DFT results

Y<sub>2</sub>InN<sub>3</sub> (P-3m1)
functional: optB88-vdW
V/N: 14.2 Å^3/atom

Mg2Si (Fm-3m), +1% uniaxial strain along [111]
functional: PET-OMAD-S (machine-learned potential)
V/N: 21.2 Å^3/atom
experiment: unstrained Mg2Si (Fm-3m): volume 21.22 Å³/atom (diffraction)

coloradoite (HgTe), under 8 GPa pressure
functional: r²SCAN
V/N: 30.9 Å^3/atom
experiment: HgTe (F-43m) at ambient pressure: volume 33.85 Å³/atom (diffraction)

AlInN<sub>2</sub> (R-3m)
functional: PBEsol
V/N: 10.4 Å^3/atom

fluorite-type SrCl2 (Fm-3m), -1.5% uniaxial strain along [111]
functional: PBE+D3
V/N: 28.4 Å^3/atom
experiment: unstrained SrCl2 (Fm-3m): volume 28.23 Å³/atom (diffraction)

chalcopyrite CuInTe<sub>2</sub>
functional: PBEsol
V/N: 29.6 Å^3/atom
experiment: volume 29.33 Å³/atom (diffraction)

rock-salt SnAs, under 3 GPa pressure
functional: WC
V/N: 22.5 Å^3/atom

LaZn<sub>5</sub> (P6/mmm)
functional: PBEsol
V/N: 17.4 Å^3/atom
experiment: volume 18.36 Å³/atom (296 K, diffraction)

fcc Al, under uniaxial strain of -1% in the [110] direction
functional: revPBE
V/N: 16.3 Å^3/atom
experiment: unstrained Al (Fm-3m): volume 16.60 Å³/atom (diffraction)

hexagonal HfB<sub>2</sub>
functional: r²SCAN
V/N: 9.9 Å^3/atom
experiment: volume 9.90 Å³/atom (diffraction)

LiC (Immm), under 2 GPa pressure
functional: LDA
V/N: 10.4 Å^3/atom
experiment: LiC (Immm) at ambient pressure: volume 11.99 Å³/atom (diffraction)

Ta3Ag (Pm-3m)
functional: WC
V/N: 17.5 Å^3/atom

ScInN2 (P3m1), +1.2% biaxial strain in the (0001) plane
functional: PBE
V/N: 15.4 Å^3/atom

AuIn<sub>2</sub> (Fm-3m)
functional: PBE
V/N: 24.9 Å^3/atom
experiment: volume 22.91 Å³/atom (diffraction)

SrZnSbF (P4/nmm)
functional: PBEsol
V/N: 21.3 Å^3/atom

CaSi<sub>2</sub> (I4/mmm)
functional: PBE
V/N: 24.2 Å^3/atom
experiment: CaSi2 (P-3m1): volume 22.25 Å³/atom (diffraction)